First-principles data

PET-OMat-S (machine-learned potential) gives tetragonal Ga5In5La2Ni (I-4m2) an atomic volume of 24 Å³/atom. PET-OMat-S (machine-learned potential) predicts that tetragonal Ni2SiTa (P4mm) has a B_0 of 192 GPa. PET-MAD-S 1.6 (machine-learned potential) predicts that trigonal BGaInN3 (P3m1) has an atomic volume of 11 Å³/atom. WC gives tetragonal AlBP2 (P-4m2) a calculated minimum direct energy gap of 0.646 eV. DFT (PBE) gives zinc-blende Si0.5Ge0.5 (+2.4% biaxial strain in the (110) plane, other dimensions held) a mean distance to the closest neighbouring atom of 2.458 Å, a minimum first-shell distance around Si of 2.458 Å and a longest Si–neighbour distance in the first coordination sphere of 2.480 Å. DFT (PBE) predicts that trigonal Al2Ru (P-3m1) has a density of electronic states g(E) within roughly 0.2 eV on either side of the Fermi level of 0.614 states/eV per atom and an average Fermi velocity of 5.071 10⁵ m/s. r²SCAN+D3(BJ) predicts that trigonal B2Cl8Mg (P-3m1) has an electron band mass of 0.68 mₑ. PBE0@PBE gives tetragonal yttrium orthoniobate (YNbO4) (P4/nbm) a calculated energy gap of 6.4 eV. In the lab, YNbO4 (C2/c) shows a band gap of 4.1 eV (powder, absorption edge and luminescence excitation). HSE06+D3(BJ) predicts that trigonal ordered Cd0.5Zn0.5Se (P3m1) has a calculated minimum direct energy gap of 1.800 eV. As measured, Cd0.5Zn0.5Se (alloy, F-43m) has a band gap of 2.1 eV (experimental value quoted from Adachi's 2009 compilation). DFT (PBEsol) gives rhombohedral BrNNaTi (R3m) (+1.5% biaxial strain in the (0001) plane) a calculated energy gap of 0.0 eV. r2SCAN meta-GGA gives L12 Rh3Th an atomic volume of 17 Å³/atom. When it is measured, the volume is 17.73 Å³/atom (diffraction). PBE+U predicts that hexagonal Al2Eu3GaSi3 (P6_3/mmc) has an a-axis length of 4.231 Å and a c-axis lattice parameter of 27.48 Å. PET-MAD-S 1.6 (machine-learned potential) predicts that tetragonal C2HfNb (P4/mmm) (+1.6% biaxial strain in the (100) plane, other dimensions held) (remark: without LO-TO splitting) has a maximum zone-center phonon frequency (no LO-TO splitting) of 574 1/cm. DFT (PBEsol) predicts that orthorhombic ordered NbAs0.5P0.5 (Imm2) (-2.25% biaxial strain in the (001) plane, other dimensions held) has a calculated energy gap of 0.0 eV. DFT (PBEsol) gives LuScSi2O7 (C2) (-1.6% biaxial strain in the (010) plane) a hole effective mass (harmonic mean over directions) of 2.829 mₑ, an E_strain of 5.370 meV/atom and a direction-averaged in-plane stress σ_ip (positive for tension) of -4.312 GPa. r2SCAN meta-GGA gives tetragonal MgO2Sr (P4/mmm) a ρ_calc of 4.265 g/cc, a mean distance to the closest neighbouring atom of 2.402 Å, an a-axis length of 3.415 Å, a c-axis lattice parameter of 4.804 Å and an avg. NN distance at the O site (6 neighbors) of 2.411 Å.